* NaMg₂AlSeS₃ (space group Cm): GGA-PBEsol atomic volume 23.3 Å3/atom
* NbC (niobium carbide) (space group P6̄m2): HSE06 atomic volume 11.4 Å3/atom [experiment: NbC (Fm-3m): volume 11.16 Å³/atom (diffraction)]